Computed values

tetragonal GeO$_2$ (I4$_1$/amd, no. 141) | DFT-PBE | calculated band gap: 2.1 eV [experiment: GeO2 (rutile, P42/mnm): band gap 4.68 eV (10 K, optical absorption)]
SnSSe, sheet | DFT (LDA) (remark: doubtful) | VBM depth below vacuum: 6.0 eV